Formula	Space group	System	Functional	Remark	Result	observed
NaSr<sub>2</sub>Y<sub>2</sub>Os<sub>6</sub>Si<sub>6</sub>	I4/mmm	-	r2SCAN	-	density 8.03 g cm⁻³; energy relative to the most stable decomposition products 5 meV atom⁻¹; cohesion energy 5.90 eV per atom; density of states at the Fermi energy 0.43 per eV per atom	-
CaHfTa<sub>2</sub>O<sub>8</sub>	P2	-	PBE0	-	theoretical direct band gap 6.62 eV; density 7.92 g cm⁻³; energy relative to the most stable decomposition products 33 meV atom⁻¹	-
YTc<sub>3</sub>B<sub>2</sub>	P6/mmm	-	r2SCAN	-	shear modulus G 68.9 GPa; Young's modulus E 186 GPa	-
PbLuO2	R-3m	-	r2SCAN	-	shear modulus G 43 GPa; Young's modulus E 114 GPa	-
Zr2CO	I41/amd	-	r2SCAN	-	E<sub>f</sub> -1.93 eV per atom	-
GdBi<sub>10</sub>CrGe<sub>12</sub>Te<sub>36</sub>	C2	-	r2SCAN+rVV10	-	E<sub>f</sub> -0.25 eV per atom	-
InAl3N4	Pmn21	(100) surface	r2SCAN	-	γ<sub>surf</sub> 2.17 J/m²	-
NaGaO<sub>2</sub> (sodium gallate)	R-3m	-	r2SCAN+rVV10	-	shear modulus G 87 GPa; Young's modulus E 217 GPa	-
Li<sub>2</sub>CuO<sub>2</sub> (lithium cuprate)	Immm	(101) facet	r2SCAN+U	-	ionization potential 3.66 eV	-
BaGa<sub>2</sub>Se<sub>3</sub>S	Ama2	neutral vacancy on the Ga sublattice (VGa), μ_Ga at the Ga-rich limit	r2SCAN	-	defect formation enthalpy ΔH<sub>f</sub> 4.44 eV	-
Hg<sub>2</sub>Cd<sub>2</sub>TeSe<sub>3</sub>	C2	-	r2SCAN+rVV10	-	density 6.83 g cm⁻³; energy relative to the most stable decomposition products 35 meV atom⁻¹; cohesion energy 2.28 eV per atom	-
MgVPt6	Fm-3m	-	r2SCAN	-	bulk modulus 235 GPa	-
Ba<sub>3</sub>Ca<sub>4</sub>H<sub>12</sub>BrCl	I4mm	-	r2SCAN	-	density 3.12 g cm⁻³; energy relative to the most stable decomposition products 75 meV atom⁻¹; cohesion energy 3.05 eV per atom	-
GaPO4	I-4	-	HSE06	-	cell volume per atom 15.4 Å³/atom	GaPO4 (P3121): volume = 12.60 Å³/atom (173 K, diffraction)
AgAlAs2Li2	I-42d, No. 122	-	r2SCAN+rVV10	-	E<sub>f</sub> -0.58 eV per atom	-
Zn<sub>2</sub>InSbN<sub>4</sub>	I-4	-	r2SCAN+rVV10	-	E<sub>f</sub> -0.07 eV per atom	-
TiNi<sub>12</sub>In<sub>2</sub>Ga<sub>13</sub>(110)	F-43m	-	r2SCAN	on the TiNi6In2Ga5 side of (110), C next to Ti, H to Ni and Ti	r2SCAN CH<sub>4</sub>(g) dissociative chemisorption barrier 0.59 eV; r²SCAN barrier height ΔE‡ for dissociating adsorbed CH<sub>4</sub> 0.87 eV; transition-state (TS) energy for CH<sub>4</sub> splitting at the r2SCAN level 0.59 eV; r2SCAN final-state (FS) energy of CH<sub>4</sub> split into neighbouring adsorbates 0.27 eV	-
Sc<sub>2</sub>Se	P4/nmm	-	r2SCAN	-	cell volume per atom 19.6 Å³/atom	-
PbSiTeO<sub>6</sub>	P312	-	r2SCAN	-	theoretical E<sub>g</sub> 3.00 eV	-
Zn<sub>23</sub>Be<sub>2</sub>S<sub>24</sub>	P1	-	r2SCAN	-	electronic contribution to the dielectric constant from r2SCAN 5.60	-
Hg<sub>4</sub>Zr<sub>9</sub>N<sub>6</sub>	R-3m	-	r2SCAN	-	magnetic moment per atom 0.00 μB/atom	-
TiTa2O6	P42/mnm	(100) surface	r2SCAN	-	γ<sub>surf</sub> 1.05 J/m²	-
KLa<sub>2</sub>AlSe<sub>5</sub>	I4/mcm	neutral vacancy on the Se sublattice (VSe)	r2SCAN	unsure	vacancy-induced change in total magnetic moment 0.00 μ_B	-
Cu<sub>21</sub>Mn<sub>3</sub>Si<sub>3</sub>O<sub>12</sub>(PO<sub>4</sub>)<sub>5</sub>	P1	-	HSE06	-	theoretical E<sub>g</sub> 1.73 eV	-
Bi4O5F2	P21	-	r2SCAN	-	magnetic moment per atom 0.00 μB/atom	-
NaSi<sub>3</sub>BO<sub>8</sub>	P2<sub>1</sub>	-	r2SCAN+rVV10	-	magnetic moment per atom 0.00 μB/atom	-
ordered Mg<sub>0.5</sub>Zn<sub>0.5</sub>Se	P-4m2	-	HSE06	-	theoretical direct band gap 2.89 eV; theoretical electronic band gap E<sub>g</sub> with SOC included 2.76 eV	-
BiCu<sub>16</sub>Hg<sub>7</sub>InSi<sub>7</sub>Te<sub>32</sub>	P-42m	-	HSEsol	-	density 6.52 g cm⁻³; energy relative to the most stable decomposition products 27 meV atom⁻¹	-
Ta10Ge6Si	P-31m	(10-12) surface	r2SCAN	-	γ<sub>surf</sub> 2.05 J/m²	-
Ti<sub>6</sub>Hg<sub>2</sub>O<sub>3</sub>	P-3m1	-	r2SCAN	-	cell volume per atom 13.6 Å³/atom	-
Mg<sub>3</sub>Ni<sub>4</sub>O<sub>8</sub>	R-3m	-	r2SCAN+U	-	cell volume per atom 9.6 Å³/atom	-
AlNbTe<sub>2</sub>	P-3m1	-	PBEsol	-	density 6.81 g cm⁻³; energy relative to the most stable decomposition products 361 meV atom⁻¹; density of states at the Fermi energy 0.30 per eV per atom	-